cupromolybdite (Cu3Mo2O9): calculated and measured properties

Volume. Calculations give 13.85 Å³/atom with r²SCAN, 13.42 Å³/atom with r2SCAN+U+rVV10 and 13.87 Å³/atom with r2SCAN+U. Measurements give 13.74 Å³/atom (diffraction).